Sc2LaAlO6 [R3] / MACE-MPA-0 (machine-learned potential) (remark: without LO-TO splitting) / ω_max(Γ): 653 cm^-1
CuCo2Ni [P-6m2] / EAM (force field) (remark: without LO-TO splitting) / ω_max(Γ): 306 cm^-1
Ca2ZrTiO6 [Fm-3m] / DFT-PBE (remark: without LO-TO splitting) / ω_max(Γ): 859 cm^-1
cubic VC / optB86b-vdW (remark: without LO-TO splitting) / ω_max(Γ): 556 cm^-1
rutile GeO2, started as rutile / DFT-PBE (remark: without LO-TO splitting) / ω_max(Γ): 786 cm^-1 [experiment: highest zone-centre phonon 870 cm⁻¹ (rutile, B2g Raman)]
TiTaAgCu2 [I4mm] / EAM (force field) (remark: without LO-TO splitting) / ω_max(Γ): 267 cm^-1
trigonal Te [P3221], -1.5% biaxial strain in the (0001) plane / PBE+D3(BJ) (remark: without LO-TO splitting) / ω_max(Γ): 126 cm^-1 [experiment: unstrained Te (crystalline tellurium (helical chains), P3121): highest zone-centre phonon 144 cm⁻¹ (Raman spectroscopy)]
L10 AuCu, +0.5% biaxial strain in the (001) plane / DFT-PBEsol (remark: without LO-TO splitting) / ω_max(Γ): 201 cm^-1